ZnRbSeH [R-3m]
functional: PBEsol+D3(BJ)
volume per atom: 22 Å³/atom

HfSe2I2 [P-1]
functional: rev-vdW-DF2
volume per atom: 32 Å³/atom

GaIrLaSi [Cmcm]
functional: DFT (LDA)
volume per atom: 19 Å³/atom

RuNiCu [Imm2]
functional: DFT-PBEsol
volume per atom: 12 Å³/atom

Bi2Zn2Ba [P-3m1]
functional: WC
volume per atom: 30 Å³/atom

Zn2HgO3 [C2/m]
functional: DFT-PBEsol
volume per atom: 12 Å³/atom

Al2Mn3PdZr2 [P3m1], without spin polarization
functional: DFT-PBEsol
volume per atom: 15 Å³/atom

Ag4Au5Sb [P3m1]
functional: DFT-r2SCAN
volume per atom: 21 Å³/atom

ordered MoOI0.5Cl3.5 [P1], at 0.5 GPa
functional: r2SCAN+rVV10
volume per atom: 23 Å³/atom

In2Au [I4/mcm]
functional: DFT-PBEsol
volume per atom: 22 Å³/atom
experimental value: In2Au (Fm-3m): volume = 22.91 Å³/atom (diffraction)

LaCrGe3 [P63/mmc]
functional: DFT-PBE
volume per atom: 19 Å³/atom
experimental value: volume = 19.20 Å³/atom (295 K, diffraction)

Sr2Pt4SnGeSi2 [P-4m2], at 8 GPa
functional: DFT-PBEsol
volume per atom: 18 Å³/atom